Computed values

formula	space group	case	functional	heat of formation [eV per atom]	experiment
orthorhombic BiPdSr	Pnma	-	r²SCAN	-0.83	-
trigonal AlCo2Si2	P3m1	-	r²SCAN	-0.48	-
orthorhombic Co2CsF7	Pmc2_1	-	r2SCAN+U	-2.36	-
monoclinic Al2Hg3Te6	C2	-	r2SCAN+rVV10	-0.33	-
hexagonal N4Zr3	P6_3/m	-	PBE	-1.41	-
trigonal Ir2Sn2Ti	P-3m1	-	r²SCAN	-0.51	-
orthorhombic BMnV	Pnma	-	r²SCAN	-0.48	-
(NS2F2)(AsF6)	P21/m	-	r2SCAN+D4	-1.64	-
hexagonal CuSnU	P6_3mc	-	r²SCAN	-0.22	-
trigonal CrO6OsTh	P312	-	r2SCAN+U	-2.53	-
Gd7P3Se6	P-31m	-	PBE	-1.79	-
hexagonal La2O2S	-	-	r2SCAN+rVV10	-3.50	formation enthalpy -1724 kJ/mol (powder, average of compiled experimental values)
β-B2HfO5	-	-	PBE0	-2.94	-
orthorhombic BCo2Mn2	Ibam	-	r²SCAN	-0.04	-
Ba2CrO3I	P4/nmm	-	r2SCAN+rVV10	-2.60	-
orthorhombic Cs2GaKP2	Ibam	-	r²SCAN	-0.56	-
antifluorite Cl6IrK2	-	-	PBE	-1.22	formation enthalpy -1197 kJ/mol (single crystal, 298 K)
K3Mn2Ge2O8	C2	-	PBE	-1.63	-
cubic Na3O4V	I-43m	-	r²SCAN	-2.26	Na3O4V (phase not stated): formation enthalpy -1757 kJ/mol
monoclinic Cl4Ru2Se2Sn	C2/m	-	r²SCAN	-0.58	-
orthorhombic B2Lu2Rh5	Pbam	-	PBE	-0.75	-
triclinic C2Cl10O2Pt5	P1	-	r2SCAN+D4	-0.62	-
monoclinic Cr2O8Ti	C2/m	NM calculation	r²SCAN	-2.13	-
C4H4I2	P-1	-	r2SCAN+D4	0.17	-